Calculated properties

PbSn$_{2}$Si in R3m, No. 160 by SevenNet-0 (machine-learned potential) (remark: doubtful: it relaxed to a cell whose proportions differ from the given one's by over 8%) → bulk elastic modulus 38 GPa
beta-germanium(IV) nitride by DFT (PBEsol) → frequency of the lowest Γ-point optical mode (negative values denote imaginary frequencies) 105.3 cm^-1, ⟨ε$_{∞}$⟩ 5.122, directionally averaged long-wavelength refractive index 2.263, double refraction (n$_{e}$ − n$_{o}$) 0.028; vs expt.: Ge3N4 (Fd-3m): refractive index = 2.4 (Brillouin scattering combined with laser ultrasonics)
HfSiS in P4/nmm, No. 129, at 6 GPa by CHGNet 0.3.0 (machine-learned potential) → frequency of the lowest Γ-point optical mode (negative values denote imaginary frequencies) 74.47 cm^-1
VZr$_{2}$HfS$_{8}$ in P3m1, No. 156 by DFT-LDA → magnetization M 0.1 μB/atom
TiCoGa5 in P4/mmm by MACE-MPA-0 (machine-learned potential) → E$_{f}$ -0.4 eV per atom
TiO$_{2}$ (titania) in Pnma, No. 62 by Buckingham (force field) (remark: doubtful: it relaxed to a cell whose proportions differ from the given one's by over 8%) → atomic volume 17 Å3/atom; vs expt.: TiO2 (P42/mnm): volume = 10.40 Å³/atom (diffraction)
GeBiSbS4 in R3m by rVV10 → atomic volume 25 Å3/atom
InI in Cmcm by LDA (VWN) → calculated smallest direct gap 1.253 eV
MoW$_{7}$ in P$\bar{4}$m2, No. 115, +2% uniaxial strain along [110] by r2SCAN meta-GGA → average lateral strain -0.643 %
AgCrSe$_{2}$ (silver chromium diselenide) in R3m, No. 160, spins ferromagnetic by HSE03 → magnetization M 0.8 μB/atom; vs expt.: AgCrSe2 (hexagonal delafossite-type, polar R3m): saturation moment per atom = 0.7 μB (single crystal, in a saturating field, pulsed-field magnetization)
rutile germania in P4$_{2}$/mnm, No. 136, +0.75% uniaxial strain along [001] by DFT-LDA → atomic volume 9 Å3/atom; vs expt.: unstrained GeO2 (P42/mnm): volume = 9.26 Å³/atom (diffraction)
L12 Ir$_{3}$V by DFT (PBEsol) → volumetric mass density 19.05 g/cm³, mean nearest-neighbour (NN) spacing 2.684 Å, lattice constant a 3.796 Å, avg. NN distance at the Ir site (12 neighbors) 2.684 Å; vs expt.: a = 3.81 Å (diffraction)
PtS$_{2}$ (platinum(IV) sulfide) in P$\bar{3}$m1, No. 164 by GFN1-xTB (tight binding) → frequency of the lowest Γ-point optical mode (negative values denote imaginary frequencies) -264.8 cm^-1
beta-NaFeO2-type zinc germanium nitride, +3% biaxial strain in the (001) plane by DFT (PBEsol) → atomic volume 12 Å3/atom; vs expt.: unstrained ZnGeN2 (Pna21): volume = 11.40 Å³/atom (diffraction)
Zn$_{3}$SiO$_{5}$ in P4/nmm, No. 129, +1% biaxial strain in the (001) plane, other dimensions held by PET-OMAD-S (machine-learned potential) → E(ε) − E(0) 2.197 meV per atom, average in-plane normal stress (+ tensile, − compressive) 3.275 GPa
EuRh$_2$As$_2$ in I4/mmm, with the lattice vectors of EuFe$_2$As$_2$ by r2SCAN meta-GGA → magnetization M 1.4 μB/atom
CdSnSb2 in R3m, -1.5% biaxial strain in the (0001) plane by SevenNet-l3i5 (machine-learned potential) → E(ε) − E(0) 2.217 meV per atom, average in-plane normal stress (+ tensile, − compressive) -0.657 GPa
CdI2-type magnesium dichloride, +0.5% biaxial strain in the (0001) plane by PET-OMat-S+D3(BJ) (machine-learned potential) (remark: without LO-TO splitting) → top zone-centre optical mode 343 cm^-1
Ni$_{3}$MoGe$_{2}$Si$_{2}$ in Pm, No. 6 by DFT (PBEsol) → volumetric mass density 7.412 g/cm³, mean nearest-neighbour (NN) spacing 2.353 Å, lattice constant a 5.584 Å, b-axis length 3.110 Å, lattice constant c 6.108 Å, ∠(a, c) of the conventional cell 90.84 °
MgCd2CoO4 in R3m by DFT (PBEsol) (remark: not the ground state) → magnetization M 0.4 μB/atom
Mo$_{2}$W$_{3}$ in Fmmm, No. 69 by DFT (PBE) → D(E) averaged from about 0.2 eV below to about 0.2 eV above E$_{F}$ 0.510 states/eV per atom
Cu$_{6}$PtNi in Fm$\bar{3}$m, No. 225 by PET-OMat-S (machine-learned potential) → frequency of the lowest Γ-point optical mode (negative values denote imaginary frequencies) 89.39 cm^-1
body-centered cubic lithium metal by DFT (PBEsol) → atomic volume 20 Å3/atom; vs expt.: volume = 21.61 Å³/atom (293 K, diffraction)
GeSnO$_{4}$ in F$\bar{4}$3m, No. 216 by DFT (PBEsol) → E$_{f}$ -1.4 eV per atom